DFT results

1. Rh2NiAl4 (R-3m), -3% biaxial strain in the (0001) plane: HSE06 hybrid DFT V/N 13.6 Å3/atom
2. TiMo₂Ni (#166): r2SCAN meta-GGA V/N 14.8 Å3/atom
3. C₄H₁₀N₄O₂ (#2), at 4 GPa: r2SCAN+rVV10 V/N 7.0 Å3/atom; vs experiment: C4H10N4O2 (P-1) at ambient pressure: volume = 8.77 Å³/atom (295 K, diffraction)
4. Cs2Na2HfTe4 (C222): r2SCAN meta-GGA V/N 44.4 Å3/atom
5. Mg₂Cu₃Ge (#194): WC V/N 14.5 Å3/atom
6. Y₄Rh₃Pt (#123): DFT (PBEsol) V/N 19.6 Å3/atom
7. AuBiO₂ (#194): optB88-vdW V/N 19.2 Å3/atom
8. LaCoAl₄ (#63): vdW-DF3-opt2 V/N 18.3 Å3/atom; vs experiment: LaCoAl4 (Pmma): volume = 18.40 Å³/atom (diffraction)